Calculated properties

We ran HSE on Sr₃RhN₃ (space group #176) and found that its theoretical minimum vertical gap between the valence and conduction bands is 0.09 eV.
Experimentally, LaNbO4 (monoclinic fergusonite, C2/c) has a band gap of 4.35 eV (powder, UV-vis diffuse reflectance). We ran GW (G₀W₀@r2SCAN) on LaNbO4 (space group I41/a) and found that its theoretical minimum vertical gap between the valence and conduction bands is 6.41 eV, its Z_VBM is 0.76, its Z_CBM is 0.80, its theoretical band gap with SOC is 6.41 eV and its theoretical direct gap E_g,dir with spin-orbit coupling included is 6.41 eV.
We ran r2SCAN+rVV10 on CsBi₂Cl₇ (space group #65) and found that its theoretical minimum vertical gap between the valence and conduction bands is 2.45 eV and its theoretical band gap with SOC is 1.59 eV.
When PaPdGeH (space group P3m1) is calculated with HSE, the theoretical minimum vertical gap between the valence and conduction bands is 0.58 eV, the theoretical band gap with SOC is 0.32 eV and the theoretical direct gap E_g,dir with spin-orbit coupling included is 0.47 eV.